DFT results

Q: What does r2SCAN+rVV10 give for Cs2 F10 K2 Ni3 (I4/mmm)?
A: The calculated band gap is 3.21 eV.

Experiment gives MoSe0.5S1.5 (alloy, P63/mmc) an optical gap of 1.79 eV (1 layer, photoluminescence).
Task: estimate the hybrid DFT (HSE06) result for ordered MoSe<sub>0.5</sub>S<sub>1.5</sub> (P3m1).
Answer: calculated band gap 1.17 eV

Q: What does hybrid DFT (HSE06) give for Ba2 Ca3 Sb3 (P6<sub>3</sub>/mcm)?
A: The calculated band gap is 0.48 eV.

Task: estimate the DD-RSH-CAM with spin-orbit coupling result for stillwellite-type BaBAsO<sub>5</sub>.
Answer: calculated band gap 8.25 eV

Task: estimate the hybrid DFT (HSE06) result for Rb5NaAl3O3(BO3)3 (P-6).
Answer: calculated band gap 4.34 eV

Experimentally, AlP (F-43m) has a band gap of 2.45 eV (300 K, indirect absorption edge).
Q: What does hybrid DFT (HSE06) give for cubic AlP?
A: The calculated band gap is 2.27 eV.

Q: What does DFT (r2SCAN) give for Ba2 Ce1 O4 (I4/mmm)?
A: The calculated band gap is 2.75 eV.

Task: estimate the G0W0 with spin-orbit coupling result for Cl4 K1 Tl3 (Im-3m).
Answer: calculated band gap 3.35 eV

Task: estimate the DFT (r2SCAN) result for Rb2Zr6O6N3 (P63/mcm).
Answer: calculated band gap 0.00 eV

Q: What does hybrid DFT (HSE06) give for Li1 P1 Sr1 (P6<sub>3</sub>/mmc)?
A: The calculated band gap is 2.07 eV.

Q: What does hybrid DFT (HSE06) give for ordered Sn<sub>0.25</sub>Ge<sub>0.5</sub>Si<sub>0.25</sub> (I-42d)?
A: The calculated band gap is 0.96 eV.

Task: estimate the r2SCANh result for Ca7 Ga16 S16 Se16 Te1 (P2).
Answer: calculated band gap 2.92 eV

Q: What does hybrid DFT (HSE06) give for Cu2 Hf3 Ir3 Sb3 Sc2 Sn2 (R3m)?
A: The calculated band gap is 0.49 eV.

In experiments on GeO2 (amorphous), the optical gap is 5.6 eV (absorption edge, fused glass).
Q: What does hybrid DFT (HSE06) give for alpha-cristobalite GeO<sub>2</sub>?
A: The calculated band gap is 5.45 eV.

Task: estimate the hybrid DFT (HSE06) result for Ag2 Mn1 O4 Si1 (Pmn2<sub>1</sub>).
Answer: calculated band gap 1.66 eV

Task: estimate the r2SCAN+rVV10 result for F1 I13 Nb6 (Cmc2<sub>1</sub>).
Answer: calculated band gap 0.65 eV

Q: What does hybrid DFT (HSE06) give for Pb5Sn5Se9S (Pmc21)?
A: The calculated band gap is 0.99 eV.

Task: estimate the hybrid DFT (HSE06) result for Cd7 Te10 Tl2 (C2).
Answer: calculated band gap 0.97 eV

Q: What does hybrid DFT (HSE06) give for CoSc2SbI2 (P3m1)?
A: The calculated band gap is 1.15 eV.

Measurements on Cs2SnI2Cl2 (I4/mmm) find an optical gap of 2.62 eV (powder, diffuse reflectance).
Q: What does HSE06 with spin-orbit coupling give for Ruddlesden–Popper Cs<sub>2</sub>SnI<sub>2</sub>Cl<sub>2</sub> (I4/mmm)?
A: The calculated band gap is 1.84 eV.

Q: What does r2SCANh give for O32 Sc16 Sr1 Zn7 (P-43m)?
A: The calculated band gap is 4.92 eV.

Q: What does HSE06+D3 give for Li2Ca5(CO3)6·2H2O (P21/c)?
A: The calculated band gap is 7.05 eV.

Q: What does HSE06 with spin-orbit coupling give for Sr4Sb2O (I4mm)?
A: The calculated band gap is 1.38 eV.

Task: estimate the r2SCAN+rVV10 result for As2 Ge2 Pt1 Si3 (P-1).
Answer: calculated band gap 0.48 eV